Computed values

[GFN1-xTB (tight binding)] NbWMo2S8 (Pmm2), at 6 GPa: computed band gap Eg = 0.00 eV
[SevenNet-0 (machine-learned potential)] Fe2RhPt3Ni2 (Cmmm): E_f = -0.14 eV per atom
[r2SCAN meta-GGA] δ3-molybdenum mononitride, -1% uniaxial strain along [0001]: mean atomic volume = 10.0 Å³ per atom; vs lab value: unstrained MoN (P63mc): volume = 10.01 Å³/atom (diffraction)
[SevenNet-0 (machine-learned potential)] spinel ZnCr₂Se₄, -1.6% uniaxial strain along [111]: mean atomic volume = 21.2 Å³ per atom
[DFT-LDA] ruthenium tetroxide (C2/c), at 2 GPa: direction-averaged hole mass mh (harmonic mean) = 1.514 m₀
[MACE-MPA-0 (machine-learned potential)] Mo₃FeN₄ (P2/m), -1.5% uniaxial strain along [010]: elastic strain energy = 3.151 meV per atom, axial stress under uniaxial loading (tensile positive) = -7.209 GPa
[DFT (PBE)] RbGa₃ (I4̄m2), +1.2% biaxial strain in the (100) plane (remark: doubtful: the gap is so narrow that the bands may be crossed or inverted): computed Eg (direct) = 0.254 eV
[DFT-LDA] Al₃As₂Sb (P3m1): lowest q = 0 optical phonon frequency ν_opt (minus sign if imaginary) = 53.97 1/cm